DFT results

disilicon dinitride oxide (Si$_2$N$_2$O), thin (110)-oriented layer, about 14 Å thick; DFT (LDA); ionization potential: 7.0 eV
chalcopyrite CuGaSe2 in I-42d, (110) surface, 8.1 Å film; PBE+D3; ionization potential: 5.0 eV
germanium phosphide (GeP), atomically thin sheet; DFT-PBEsol; ionization potential: 5.6 eV
dicesium trisulfide (Cs$_2$S$_3$) in Cmc2$_1$, (100) facet, 11.4 Å film; DFT-r2SCAN; ionization potential: 4.3 eV
chromium niobate (CrNbO$_4$) in I-4m2, (100) facet, 7.7 Å film; DFT (LDA); ionization potential: 5.1 eV
Ga$_3$Al$_3$As$_3$Bi$_2$Sb(010) slab in Cm, 6.4 Å film; DFT (LDA); ionization potential: 5.0 eV
InGaSe2 in R3m, sheet, 1 layer; HSE06@PBE (remark: doubtful); ionization potential: 6.3 eV
Mo$_2$S$_2$SeTe in Pm, atomically thin sheet, 1 layer; HSE06@PBE (remark: doubtful); ionization potential: 5.0 eV
Si$_3$Ge$_2$Sn(11-20) slab in P3m1, 8.1 Å film, hydrogen-capped; HSE03; ionization potential: 4.9 eV
β-Sn3N4 in P63/m, (0001) surface, 5.2 Å film; DFT-PBEsol; ionization potential: 5.7 eV [measured: Sn3N4 (Fd-3m): ionisation energy = 5.9 eV (film)]
wurtzite magnesium oxide(10-10) slab, 14.3 Å film; DFT (LDA); ionization potential: 5.7 eV [measured: MgO (Fm-3m): ionisation energy = 6.7 eV (MIES)]
Na$_5$LiC$_6$ (sodium lithium carbide) in Imm2, (010) facet, 12.1 Å film; DFT-r2SCAN; ionization potential: 4.9 eV
InGaSSe in R3m, sheet, 1 layer; DFT-r2SCAN (remark: doubtful); ionization potential: 6.1 eV
AlB3N4, sheet; DFT-PBEsol; ionization potential: 5.7 eV
cesium triiodide (CsI$_3$) in Pnma, (010) facet, 6.8 Å film; DFT (LDA); ionization potential: 6.0 eV
InGa$_2$Te$_3$ (indium gallium telluride), atomically thin sheet; DFT-r2SCAN; ionization potential: 5.5 eV
Ge$_2$SiC$_3$(010) slab in Cm, 9.6 Å film; DFT-PBE; ionization potential: 4.6 eV
Sc$_2$AlN$_3$ (scandium aluminum nitride) in Immm, (001) facet, 9.2 Å film; DFT-PBE; ionization potential: 3.3 eV
SrCaTi2O6, (100) film, about 8 Å thick; PBE0+D3(BJ); ionization potential: 7.5 eV
In$_4$NAs$_3$(11-20) slab in R3m, 8.1 Å film; DFT-PBEsol; ionization potential: 5.0 eV
MgSnAs$_2$ (magnesium tin arsenide) in R3m, (11-20) facet, 8.6 Å film; DFT-PBEsol; ionization potential: 5.1 eV
Sn$_2$S$_3$Se in Pm, atomically thin sheet, 4 layers; PBE+D3(BJ) (remark: doubtful); ionization potential: 6.3 eV
In$_2$TeSe in C2/m, atomically thin sheet, 2 layers; rev-vdW-DF2; ionization potential: 5.3 eV
BiSnSbTe$_4$ in C2/m, atomically thin sheet, 2 layers; DFT (LDA); ionization potential: 5.0 eV
ε-gallium selenide, atomically thin sheet, 4 layers; r2SCAN+D3(BJ); ionization potential: 5.4 eV [measured: GaSe (P-6m2): ionisation energy = 5.4 eV (ultraviolet photoemission in ultrahigh vacuum)]
SnPb$_2$S$_2$Te(11-20) slab in P3m1, 6.5 Å film; DFT-PBE; ionization potential: 4.4 eV
WMoSe4 in Pmmn, sheet, 2 layers; optB88-vdW; ionization potential: 5.2 eV
Ag$_3$In$_2$BiO$_6$ (silver indium bismuth oxide) in C2/m, (010) facet, 10.2 Å film; PBEsol+D3(BJ); ionization potential: 5.0 eV
GaAl$_2$In$_3$S$_3$Se$_3$, atomically thin sheet; DFT-PBEsol (remark: doubtful); ionization potential: 5.8 eV
barium tellurite (BaTeO$_3$) in P2$_1$/m, (001) facet, 13.5 Å film; DFT-r2SCAN; ionization potential: 5.3 eV
InB$_3$P$_2$Sb$_2$(11-20) slab in R3m, 7.4 Å film; DFT-PBE; ionization potential: 4.9 eV
HfTiS$_4$ (hafnium titanium sulfide) in Cmmm, (010) facet, 8.4 Å film; DFT-r2SCAN; ionization potential: 6.6 eV